[DFT (r2SCAN)] ordered Ba0.5Sr0.5TaO3 in P4/mmm, #123: formation energy per atom = -3.16 eV per atom
[PET-OMat-S (machine-learned potential)] Pt4NiCu5 in P4/mmm, #123, ε_biax = -1% in the (001) plane: average volume per atom = 13.3 Å^3/atom
[DFT (r2SCAN)] ZrScGa4 in P6/mmm, #191: calculated energy gap = 0.00 eV
[LDA (VWN)] Nb2TiWC4 in P3m1, #156: density of electronic states g(E) within roughly 0.2 eV on either side of the Fermi level = 0.557 states/eV per atom
[r²SCAN+D3(BJ)] AlBrI2 in P-1, #2, 4 GPa: average volume per atom = 31.1 Å^3/atom
[r²SCAN0] PtI2Br in C2/c, -1% biaxial strain in the (001) plane: calculated direct gap Eg,dir = 1.834 eV
[DFT (PBEsol)] YFe2CoC in P4/mmm, #123 (remark: doubtful: two programs disagree under PBEsol): density of electronic states g(E) within roughly 0.2 eV on either side of the Fermi level = 0.999 states/eV per atom
[r²SCAN+rVV10] InCoI3 in C2/m: total magnetic moment per atom = 0.60 μ_B/atom
[WC] Ta7Ni in Im-3m, #229: density of electronic states g(E) within roughly 0.2 eV on either side of the Fermi level = 0.979 states/eV per atom
[hybrid DFT (HSE06)] Sc2Te3 in R-3c: calculated direct gap Eg,dir = 1.177 eV
[r²SCAN-L] Pd6SbTe2 in I4mm, #107, 5 GPa: calculated energy gap = 0.00 eV
[mBEEF] C6H14O5 in C2, #5, 1.5 GPa: CBM effective mass = 2.74 m₀
[r²SCAN+rVV10] C4H16Cl6N2Pt in Immm, at 2 GPa: calculated energy gap = 2.38 eV
[MACE-MPA-0 (machine-learned potential)] CsNbCl3 in P63/mmc (remark: doubtful: it relaxed to a cell whose proportions differ from the given one's by over 8%): C44 = 6.90 GPa, Poisson's ratio (Voigt–Reuss–Hill average) = 0.304, vL (polycrystal) = 2.464 km/s, aggregate shear-wave velocity VS = 1.308 km/s, Debye temperature ΘD from the average sound velocity = 142.1 K
[DFT (PBEsol)] NbGeSi2O8 in Pm, #6: average volume per atom = 9.1 Å^3/atom
[DFT (LDA)] C23H6F10O2S2 in P-1, #2, 1 GPa: calculated energy gap = 1.24 eV
[r²SCAN+D3(BJ)] InGa2Te3 in C2/m, #12: CBM effective mass = 0.26 m₀
[hybrid DFT (HSE06)] C10H8I2N2Ni in C2/c, #15, lattice parameters set to C10H8I2N2Pt values: calculated energy gap = 2.32 eV
[PET-OMat-S (machine-learned potential)] ordered In0.2Al0.4Ga0.4Sb in Cm, #8, ordered, space group Cm: average volume per atom = 31.3 Å^3/atom
[SevenNet-l3i5 (machine-learned potential)] Pd2AgSn6 in C2/m, #12 (remark: without LO-TO splitting): highest-frequency Γ mode without LO–TO splitting = 133 cm⁻¹
[SevenNet-l3i5 (machine-learned potential)] MnFe6Ge6 in P6/mmm, #191, uniaxially strained by -1% along [11-20]: average volume per atom = 13.5 Å^3/atom
[SevenNet-0 (machine-learned potential)] A15 Ti3Ir: average volume per atom = 15.8 Å^3/atom [experiment: volume = 15.71 Å³/atom (diffraction)]
[DFT (PBEsol)] WAs2 in Pa-3, #205: formation energy per atom = 0.58 eV per atom
[DFT (PBEsol)] Ta3V3In2 in I4mm, #107 (remark: without LO-TO splitting): highest-frequency Γ mode without LO–TO splitting = 253 cm⁻¹